First-principles data

* Sr6BeTh6F30 [R-3]: r2SCAN+rVV10 volume per atom 14.7 Å^3/atom
* Ni2Cu2Zn3Ge [R-3m, rhombohedral]: r2SCAN+rVV10 volume per atom 12.0 Å^3/atom
* InAl2Sb3 [Imm2, orthorhombic]: r2SCAN+rVV10 volume per atom 30.9 Å^3/atom
* Ca2Fe2O5 [P-3m1, trigonal]: HSE06 volume per atom 12.7 Å^3/atom [measured: Ca2Fe2O5 (Pnma): volume = 12.40 Å³/atom (diffraction)]
* RhBi3 [Pnma]: r2SCAN+rVV10 volume per atom 26.9 Å^3/atom
* InTaO3 [Fd-3m]: r²SCAN volume per atom 14.8 Å^3/atom
* HfMo2O6 [P21/c]: r²SCAN volume per atom 11.5 Å^3/atom
* SiSe [Cmc21]: vdW-DF-cx volume per atom 23.7 Å^3/atom